First-principles data

monoclinic yttrium oxide (No. 12); PET-OMat-S (machine-learned potential); volume per atom: 14.0 A^3/atom; vs measured: Y2O3 (Ia-3): volume = 14.90 Å³/atom (295 K, diffraction)
Si2CGe (R3m); r2SCAN meta-GGA; volume per atom: 15.2 A^3/atom
ScInAl2N4 (C2/m); PET-OMat-S (machine-learned potential); volume per atom: 10.3 A^3/atom
K2Ca2BiAs (No. 99), +0.75% biaxial strain parallel to (001); r2SCAN meta-GGA; volume per atom: 37.3 A^3/atom
Cd2ZnTe3 (No. 156); r2SCAN meta-GGA; volume per atom: 33.0 A^3/atom
HfTiSnS6 (No. 146); r2SCAN+D3(BJ); volume per atom: 21.7 A^3/atom
Sc6N3S2O (No. 12); DFT (PBEsol); volume per atom: 13.0 A^3/atom
Ta2MoPd (Fm-3m); DFT-LDA; volume per atom: 16.0 A^3/atom
ZrCoZn (No. 74); r2SCAN meta-GGA; volume per atom: 14.8 A^3/atom
BaAl2O4 (P6322), +1.5% uniaxial strain along [0001]; DFT (PBEsol); volume per atom: 14.9 A^3/atom; vs measured: unstrained BaAl2O4 (P6322): volume = 14.82 Å³/atom (diffraction)
La2PtAu (No. 166); r2SCAN meta-GGA; volume per atom: 28.7 A^3/atom
GaO (F-43m); SCAN; volume per atom: 13.7 A^3/atom